Computed values

Formula & Symmetry & Case & experiment & Theory & Remark & Result \\
\hline
cubic PbZrO3 & Pm-3m & - & PbZrO3 (Pbam): volume = 14.27 Å³/atom (100 K, diffraction) & r2SCAN & - & atomic volume 14.3 Å3/atom \\
monoclinic Pd1 S4 Zr1 & #10 & +2.4% isotropic strain within the (100) plane & - & r2SCAN+rVV10 & - & calculated bandgap energy 0.29 eV \\
Sn3Hf3P5N3 & P-6 & - & - & MACE-MPA-0 (machine-learned potential) & - & VRH shear modulus G 20.05 GPa; Hill Young's modulus E$_H$ 54.61 GPa; C$_{11}$ 85.78 GPa; C$_{12}$ 51.95 GPa; C$_{13}$ 48.76 GPa; C$_{33}$ 129.2 GPa \\
trigonal Al1 As1 P1 Tl1 & #156 & with the lattice vectors of InAlPAs & - & r2SCAN & doubtful: the gap is so narrow that the bands may be crossed or inverted & calculated bandgap energy 0.02 eV \\